{"formula": "BaO6PbTi2", "sg": "Fm-3m", "xc": "PBEsol", "calculated band-gap energy [eV]": 1.8}
{"formula": "Fe6MnPt", "sg": "Cmmm", "case": "pressure: 1.5 GPa", "xc": "PW91", "calculated band-gap energy [eV]": 0.0}
{"formula": "matlockite ClFPb", "case": "biaxially strained by -2.25% in the (001) plane", "xc": "GW (G0W0 from LDA)", "calculated band-gap energy [eV]": 5.2, "measured": "unstrained ClFPb (P4/nmm): optical gap = 4.59 eV (single crystal, transmission edge)"}
{"formula": "S4SnTi", "sg": "P-3m1", "case": "biaxially strained by +1.6% in the (0001) plane", "xc": "GW (G0W0 from PBE)", "calculated band-gap energy [eV]": 1.1}
{"formula": "alpha-aluminium oxide", "sg": "R-3c", "case": "pressure: 2 GPa", "xc": "PBE", "calculated band-gap energy [eV]": 6.3, "measured": "Al2O3 (R-3c) at ambient pressure: band gap = 8.8 eV"}
{"formula": "WMoS4", "sg": "P-6m2", "xc": "r²SCAN+D3(BJ)", "calculated band-gap energy [eV]": 0.9, "measured": "WMoS4 (alloy, P63/mmc): band gap = 1.4 eV (photoluminescence at ambient conditions)"}
{"formula": "AlBP2", "sg": "Pmm2", "xc": "HSE06@PBE", "calculated band-gap energy [eV]": 1.0}
{"formula": "Ga3InSe2Te2", "sg": "P3m1", "xc": "HSE06+D3(BJ)", "calculated band-gap energy [eV]": 0.6}
{"formula": "Cu3Au-type Cu3Pd", "case": "biaxially strained by -4.5% in the (001) plane", "xc": "PBE", "calculated band-gap energy [eV]": 0.0, "measured": "unstrained Cu3Pd (Fm-3m): band gap = 0 eV (a metal, no gap)"}
{"formula": "GeSi2", "sg": "I-4m2", "case": "+1% (001) biaxial strain, out-of-plane dimension fixed", "xc": "GFN1-xTB (tight binding)", "calculated band-gap energy [eV]": 0.4}
{"formula": "magnesium zirconate", "sg": "Cm", "xc": "r2SCAN", "calculated band-gap energy [eV]": 3.5}
{"formula": "W2ZrSi2", "sg": "I4/mmm", "xc": "r2SCAN", "calculated band-gap energy [eV]": 0.0}
{"formula": "CdMg2O4Sn", "sg": "P4/mmm", "xc": "PBE", "calculated band-gap energy [eV]": 0.0}
{"formula": "InN4ScY2", "sg": "I-4m2", "xc": "HSE06", "calculated band-gap energy [eV]": 1.8}
{"formula": "HgMgSeTe", "sg": "R3m", "xc": "PBE0", "calculated band-gap energy [eV]": 1.5}
{"formula": "Al3CuTi2", "sg": "Cm", "case": "biaxially strained by +1.5% in the (010) plane", "xc": "PBE", "calculated band-gap energy [eV]": 0.0}
{"formula": "Hf3NSi4Zr2", "sg": "R3m", "xc": "PBEsol", "calculated band-gap energy [eV]": 0.0}
{"formula": "monoclinic zirconium oxide", "sg": "P2_1/c", "case": "-1.5% (010) biaxial strain, out-of-plane dimension fixed", "xc": "PBEsol", "calculated band-gap energy [eV]": 3.6, "measured": "unstrained ZrO2 (P21/c): band gap = 5.5 eV"}
{"formula": "LiCl", "sg": "F-43m", "xc": "GW (G0W0 from LDA)", "calculated band-gap energy [eV]": 8.8, "measured": "LiCl (Fm-3m): optical gap = 8.6 eV (lowest absorption peak)"}
{"formula": "MgCd2ZnS4", "sg": "P3m1", "case": "-3.6% uniaxial strain along [11-20], other dimensions held", "xc": "HSE06@PBE", "calculated band-gap energy [eV]": 2.6}
{"formula": "O6Si2Sn", "sg": "C2", "xc": "PW91", "calculated band-gap energy [eV]": 3.3}
{"formula": "TiVO4", "sg": "Pc", "case": "+2.25% biaxial strain in the (001) plane", "xc": "LDA", "calculated band-gap energy [eV]": 0.0}
{"formula": "HfO5W", "sg": "I4mm", "xc": "HSE06@PBE", "calculated band-gap energy [eV]": 3.3}
{"formula": "AlTaO4", "sg": "Cmmm", "xc": "HSE06", "calculated band-gap energy [eV]": 3.4}